Computed values

* Hf3SnO8 (Amm2), (001) biaxial strain, ε = +1.2%: LDA calculated smallest direct gap 2.940 eV
* Zr2GeSiO8 (P-4m2): GGA-PBEsol calculated smallest direct gap 4.807 eV
* Ge3Si (P-4m2), -1% uniaxial strain along [001]: HSE06@PBE calculated smallest direct gap 1.067 eV
* SnSSe, 2D sheet: r²SCAN calculated smallest direct gap 1.752 eV
* HCdOCl (P63mc): GW (G0W0 from PBE) calculated smallest direct gap 4.257 eV
* InGa3Se2S2 (P3m1): HSE06@PBE calculated smallest direct gap 1.703 eV
* α-cristobalite SiO2 (P41212): revPBE calculated smallest direct gap 5.857 eV [measured: SiO2 (P42/mnm): optical gap = 8.75 eV (single crystal, 290 K, optical absorption threshold)]
* NaCaI3 (Pnma): GGA-PBEsol calculated smallest direct gap 3.447 eV
* HfTiO4 (Cm): GGA-PBE calculated smallest direct gap 3.151 eV
* In3GaP4 (P-43m), (001) biaxial strain, ε = -3%: GW (G0W0 from PBEsol) calculated smallest direct gap 1.409 eV [measured: In0.75Ga0.25P (P63mc): band gap = 1.6 eV (nanostructure, 10 K, photoluminescence assigned to band-to-band emission)]
* InGa3Se4 (P3m1): r2SCAN+rVV10 calculated smallest direct gap 1.127 eV
* Mg3SSe2 (Imm2): HSE06@PBE calculated smallest direct gap 3.575 eV